First-principles data

At the r2SCAN level, SnTa2O6 in C2/m shows an average volume per atom of 14.5 Å^3/atom. In the lab, SnTa2O6 (Cc) shows a volume of 12.85 Å³/atom (diffraction).